DFT results

compound  space group  theory  remark  result  measured
CeNiGa  P-62m  r2SCAN  -  computed energy band gap 0.00 eV  -
BiSI  Pmmn  a calculation of effective masses (r²SCAN on HSE06+D3's structure, without spin-orbit coupling)  -  hole effective mass in the lightest direction 0.23 mₑ; maximum eigenvalue of the hole effective-mass tensor 1.59 mₑ; separation ΔE between the top valence band and the next lower band at the hole band edge 0.66 eV; minimum interband spacing to the next-higher band over near-edge electron states 0.00 eV; minimum VB1–VB2 splitting over states near the VBM 0.00 eV  -
Ti₂TcB₂  P4/mbm, no. 127  r2SCAN  -  ΔH$_f$ -0.92 eV atom⁻¹  -
K$_2$NbO$_3$(OH)  Cc  r2SCAN  -  ΔH$_f$ -2.29 eV atom⁻¹  -
GaTeI  Pnnm  r²SCAN+rVV10  without LO-TO splitting  highest-frequency Γ mode without LO–TO splitting 236 cm⁻¹  -
BaZnBO$_3$  R$\bar{3}$m  HSE06+D3  -  computed energy band gap 3.57 eV  -
TcRuSi2  Fm-3m  PBE  -  mass density 8.25 g/cm^3; E$_{hull}$ (compound itself excluded from the hull) 43 meV atom⁻¹; crystal binding energy relative to isolated atoms 6.23 eV atom⁻¹; density of states at the Fermi level 0.56 per eV per atom  -
hexagonal GaTe  P63/mmc  HSE06  -  computed energy band gap 0.95 eV  GaTe (P63/mmc): smallest direct gap = 1.45 eV (film, optical transmission)
Lu$_3$In$_3$SiF$_{22}$  Fm$\bar{3}$m  HSE06  -  computed energy band gap 7.53 eV  -
hexagonal CdTe  -  r2SCAN  -  magnetic moment per atom 0.00 μB per atom  -
Na$_2$GeWN$_4$  Pmn2$_1$  PBEsol, harmonic  -  minimum PBEsol ω$_{opt}$ at Γ (< 0 if imaginary) 98 cm⁻¹; GGA-PBEsol frequency of the top Gamma-point phonon excluding the LO shift 1002 cm⁻¹; PBEsol-calculated frequency of the lowest-lying cell-doubling phonon (negative for an unstable mode) -8 cm⁻¹; highest phonon frequency calculated with PBEsol 1020 cm⁻¹  -
Ca$_3$PN  Pnma  r²SCAN+rVV10 with independent particles and HSE06's gap, where absorption reaches 1 per μm  -  photon energy at which the absorption coefficient reaches 1 μm⁻¹ 2.20 eV  -